DFT results

Q: What does DD-RSH-CAM give for Ba$_{2}$CaMoO$_{6}$ (Fm$\bar{3}$m)?
A: The calculated DD-RSH-CAM band gap is 4.56 eV.

Task: estimate the DD-RSH-CAM result for Ga$_{2}$GeN$_{4}$Zn (I$\bar{4}$2m) (against: GaN).
Answer: calculated DD-RSH-CAM band gap 3.49 eV
As measured, Ga2GeN4Zn (alloy, P63mc) has a band gap of 3.02 eV.

Task: estimate the DD-RSH-CAM result for AlInSb$_{2}$ (P$\bar{4}$m2).
Answer: calculated DD-RSH-CAM band gap 1.28 eV

Task: estimate the DD-RSH-CAM result for BiKO$_{2}$ (C2/c).
Answer: calculated DD-RSH-CAM band gap 3.55 eV

Task: estimate the DD-RSH-CAM result for Al$_{2}$GaN$_{3}$ (Cm).
Answer: calculated DD-RSH-CAM band gap 5.44 eV
As measured, Al2GaN3 (alloy, P63mc) has a band gap of 4.87 eV (film, optical transmittance and reflectance).

Q: What does DD-RSH-CAM give for orthorhombic lanthanum yttrium oxide?
A: The calculated DD-RSH-CAM band gap is 7.67 eV.

Q: What does DD-RSH-CAM give for yavapaiite-type BaO$_{8}$P$_{2}$Zr?
A: The calculated DD-RSH-CAM band gap is 8.70 eV.

Q: What does DD-RSH-CAM give for BaMo$_{4}$O$_{16}$Sm$_{2}$ (C2/c) (remark: 4f levels left out)?
A: The calculated DD-RSH-CAM band gap is 6.62 eV.

Task: estimate the DD-RSH-CAM result for Mg4TeSe3 (R3m).
Answer: calculated DD-RSH-CAM band gap 3.22 eV

Q: What does DD-RSH-CAM give for C$_{2}$MgO$_{6}$Tl$_{2}$ (R$\bar{3}$m)?
A: The calculated DD-RSH-CAM band gap is 5.76 eV.

Task: estimate the DD-RSH-CAM result for stillwellite-type AsBBaO$_{5}$.
Answer: calculated DD-RSH-CAM band gap 8.27 eV

Q: What does DD-RSH-CAM give for cubic perovskite strontium stannate?
A: The calculated DD-RSH-CAM band gap is 4.66 eV.
When SrSnO3 (orthorhombic perovskite, Pnma) is measured, the band gap is 4.27 eV (indirect).

Q: What does DD-RSH-CAM give for SSeSi (P2$_{1}$/c)?
A: The calculated DD-RSH-CAM band gap is 4.21 eV.

Task: estimate the DD-RSH-CAM result for NaC$_{5}$H$_{2}$O$_{5}$N$_{3}$·2H$_{2}$O (P2$_{1}$/m).
Answer: calculated DD-RSH-CAM band gap 5.43 eV

Q: What does DD-RSH-CAM give for S$_{4}$SiSr$_{2}$ (P2$_{1}$/m) (atoms: as cut)?
A: The calculated DD-RSH-CAM band gap is 4.79 eV.
Measurements on it find a band gap of 4.35 eV (monoclinic P21/m, powder, diffuse reflectance).

Q: What does DD-RSH-CAM give for AlGa$_{2}$N$_{3}$ (Imm2)?
A: The calculated DD-RSH-CAM band gap is 4.33 eV.
In the lab, AlGa2N3 (alloy, P63mc) shows a band gap of 4.09 eV (film, photoluminescence peak).

Task: estimate the DD-RSH-CAM result for wurtzite ZnO (P63mc).
Answer: calculated DD-RSH-CAM band gap 3.95 eV
When it is measured, the band gap is 3.35 eV (hexagonal).

Task: estimate the DD-RSH-CAM result for beta-NaFeO2-type lithium indium diselenide (atoms: as cut).
Answer: calculated DD-RSH-CAM band gap 3.30 eV
Measurements on it find a band gap of 2.86 eV.

Task: estimate the DD-RSH-CAM result for Ca3Ga2N4 (C2/c) (against: water).
Answer: calculated DD-RSH-CAM band gap 3.59 eV

Q: What does DD-RSH-CAM give for Cu2CdSiSe3S (Cm)?
A: The calculated DD-RSH-CAM band gap is 2.36 eV.

Q: What does DD-RSH-CAM give for Ca$_{5}$CdO$_{6}$ (C2/m)?
A: The calculated DD-RSH-CAM band gap is 6.09 eV.

Q: What does DD-RSH-CAM give for BO$_{3}$Tl (R$\bar{3}$c)?
A: The calculated DD-RSH-CAM band gap is 3.39 eV.

Task: estimate the DD-RSH-CAM result for BiGaO3 (Pcca).
Answer: calculated DD-RSH-CAM band gap 3.83 eV

Task: estimate the DD-RSH-CAM result for Mg2ZnS3 (Cc).
Answer: calculated DD-RSH-CAM band gap 5.02 eV

Q: What does DD-RSH-CAM give for orthorhombic Al1 Bi3 O6 (#36)?
A: The calculated DD-RSH-CAM band gap is 4.61 eV.

Q: What does DD-RSH-CAM give for lithium calcium germanate (I$\bar{4}$2m)?
A: The calculated DD-RSH-CAM band gap is 8.20 eV.

Task: estimate the DD-RSH-CAM result for As$_{3}$HO$_{6}$ (P2$_{1}$/c).
Answer: calculated DD-RSH-CAM band gap 7.54 eV

Q: What does DD-RSH-CAM give for AlCu$_{2}$InTe$_{4}$ (I$\bar{4}$)?
A: The calculated DD-RSH-CAM band gap is 2.03 eV.

Q: What does DD-RSH-CAM give for K$_{3}$LaO$_{8}$P$_{2}$ (P2$_{1}$/m)?
A: The calculated DD-RSH-CAM band gap is 9.25 eV.

Q: What does DD-RSH-CAM give for orthorhombic calcium hafnate?
A: The calculated DD-RSH-CAM band gap is 7.61 eV.

Task: estimate the DD-RSH-CAM result for Ag2InBS4 (I-4).
Answer: calculated DD-RSH-CAM band gap 2.56 eV

Task: estimate the DD-RSH-CAM result for tetragonal B1 Cu2 In1 Se4 (#82).
Answer: calculated DD-RSH-CAM band gap 2.35 eV